GGA-PBE predicts that L10 NiZn (P4/mmm) (-1% uniaxial strain along [110]) (remark: without LO-TO splitting) has an ω_max(Γ) of 250 cm⁻¹.

GGA-PBEsol predicts that HfZrTi2Si8 (Amm2) (remark: without LO-TO splitting) has an ω_max(Γ) of 454 cm⁻¹.

Tersoff (force field) gives wurtzite gallium monoarsenide (P6_3mc) (+1.5% (0001) biaxial strain) (remark: without LO-TO splitting) an ω_max(Γ) of 342 cm⁻¹. Experimentally, GaAs (P63mc) has a highest zone-centre phonon of 267 cm⁻¹ (nanostructure, Raman scattering at room temperature).

SevenNet-l3i5 (machine-learned potential) predicts that Mg4SnSiO8 (P3m1) (remark: without LO-TO splitting) has an ω_max(Γ) of 864 cm⁻¹.

PET-MAD-S 1.6 (machine-learned potential) gives LaY4N5 (R-3m) (+1% (0001) biaxial strain) (remark: without LO-TO splitting) an ω_max(Γ) of 541 cm⁻¹.

GGA-PBEsol predicts that PtIn2 (Fm-3m) (-2% (001) biaxial strain) (remark: without LO-TO splitting) has an ω_max(Γ) of 149 cm⁻¹.

r²SCAN+D3(BJ) predicts that dilithium oxide (Fm-3m) (+3.6% (001) biaxial strain, out-of-plane dimension fixed) (remark: doubtful; without LO-TO splitting) has an ω_max(Γ) of 551 cm⁻¹. As measured, unstrained Li2O (antifluorite, Fm-3m) has a highest zone-centre phonon of 520 cm⁻¹ (powder, Raman spectroscopy).

MACE-MPA-0 (machine-learned potential) predicts that In2AlGaSe6 (P1) (remark: without LO-TO splitting) has an ω_max(Γ) of 378 cm⁻¹.